Simulation summary

1. tungsten diarsenide (WAs2) (C2/m, no. 12), Se at the W position, site fraction 1/12: r2SCAN lattice constant a 9.172 Å, lattice constant b 3.462 Å, lattice constant c 7.622 Å, mean distance from the doped site to its 11 nearest neighbours 3.050 Å, change in volume per atom 2.658 %
2. wilkmanite (Ni3Se4) (C2/m): r2SCAN lattice constant a 12.05 Å, lattice constant b 3.625 Å, lattice constant c 6.145 Å, density 7.033 g/cm³, mean distance to the nearest neighbour 2.411 Å, β of the conventional cell 120.1 ° [measured: a = 12.15 Å (powder, diffraction, on the paper's own axes), density 6.88 g/cm³ (wilkmanite)]
3. LaAu9Zn3 (P-1, no. 2): r2SCAN lattice constant a 5.356 Å, lattice constant b 6.917 Å, lattice constant c 7.233 Å
4. Na4MoN2O2 (P-1, no. 2): HSE06 lattice constant a 5.847 Å, lattice constant b 5.880 Å, lattice constant c 8.860 Å
5. Pt5PdSe12 (C2/m): r2SCAN+D3(BJ) lattice constant a 6.415 Å, lattice constant b 11.11 Å, lattice constant c 11.17 Å
6. BaP3 (C2/m, no. 12), Sb at the P position (3-fold site), site fraction 1/24: r2SCAN lattice constant a 11.84 Å, lattice constant b 7.739 Å, lattice constant c 4.820 Å, mean distance from the doped site to its 3 nearest neighbours 2.501 Å, change in volume per atom 1.903 %
7. orthorhombic yttrium indate, Hg at the In position, site fraction 1/8: HSE06 lattice constant a 5.763 Å, lattice constant b 8.299 Å, lattice constant c 5.460 Å, mean distance from the doped site to its 6 nearest neighbours 2.255 Å, change in volume per atom 1.353 %
8. CdHg2SSeTe (Imm2, no. 44): r2SCAN lattice constant a 4.410 Å, lattice constant b 4.416 Å, lattice constant c 18.52 Å, density 6.926 g/cm³, mean distance to the nearest neighbour 2.657 Å, mean distance from Cd to its 4 nearest neighbours 2.622 Å
9. SrTa4O11 (P6322, no. 182), Cu at the Ta position (site 1 of 2), site fraction 1/8: HSE06 lattice constant a 6.216 Å, lattice constant c 12.16 Å, mean distance from the doped site to its 6 nearest neighbours 1.875 Å, change in volume per atom -2.578 %
10. SrMoF6 (R-3, no. 148), O at the F position, dopant: O, 16.7%: PBEsol lattice constant a 6.124 Å, lattice constant c 14.99 Å, mean distance from the doped site to its nearest neighbour 1.698 Å, change in volume per atom -1.264 %
11. Ba5Se4Te (I4/m): HSE06 lattice constant a 10.61 Å, lattice constant c 6.729 Å, density 4.955 g/cm³, mean distance to the nearest neighbour 3.289 Å, mean distance from Se to its 6 nearest neighbours 3.342 Å
12. YScAl2N4 (P2/m, no. 10), Mg at the Sc position, site fraction 1/4: r2SCAN lattice constant a 5.352 Å, lattice constant b 3.120 Å, lattice constant c 5.380 Å, mean distance from the doped site to its 6 nearest neighbours 2.279 Å, change in volume per atom -0.663 %
13. HfPt3Pd4 (C2/m, no. 12): r2SCAN lattice constant a 16.20 Å, lattice constant b 4.020 Å, lattice constant c 3.938 Å
14. alpha-UCdO4, Ag at the Cd position, site fraction 1/4: PBEsol lattice constant a 3.845 Å, lattice constant c 17.52 Å, mean distance from the doped site to its 8 nearest neighbours 2.461 Å, change in volume per atom 0.392 %
15. RuRh5Pd2 (I4/mmm, no. 139): r2SCAN lattice constant a 3.819 Å, lattice constant c 15.35 Å
16. Ba2Ag2SeTeF2 (P4mm): r2SCAN lattice constant a 4.448 Å, lattice constant c 9.616 Å